First-principles data

triclinic iron(III) molybdate [#2] | r2SCAN+U | compression modulus 51 GPa
triclinic GaInZnTeSe3 [#1] | r2SCAN+rVV10 | shear modulus of elasticity 21.5 GPa | elastic modulus 54.6 GPa | Poisson's ratio 0.27 | D_calc 5.37 g/cm^3 | bulk modulus (K) 39.1 GPa | A^U 1.1
rhombohedral Ba3Lu4O9 (barium lutetium oxide) [#155] | HSE06 | computed lowest direct bandgap 4.70 eV | computed E_g^SOC 4.67 eV | computed lowest direct bandgap including spin-orbit interaction 4.67 eV; vs observed: Ba3Lu4O9 (R3): band gap = 5.64 eV (powder, diffuse reflectance)
WMoSe2S2 [P-6m2] | r2SCAN+rVV10 | in-plane (ab) electron effective mass 0.43 m₀
monoclinic PdS2O8 [#12] | r2SCAN+rVV10 | mean Bader effective charge Q_B of Pd 1.55 e | mean Bader effective charge Q_B of S 3.97 e | mean Bader effective charge Q_B of O -1.19 e
tetragonal Y2Ni4RhAs3 (yttrium nickel rhodium arsenide) [#115] | HSE06 | computed energy band gap 0.00 eV
hexagonal YHfNi2As2 (yttrium hafnium nickel arsenide) [#194] | r2SCAN | small-sphere absorption in water over the 400–700 nm range 12 μm²/μm³ | small-sphere absorption in water over the 700–1350 nm range 5.9 μm²/μm³
monoclinic FeHCl4 [#11] | r2SCAN+U+rVV10 | electron effective mass at 2° from the a axis 20 m₀ | electron effective mass along b 27 m₀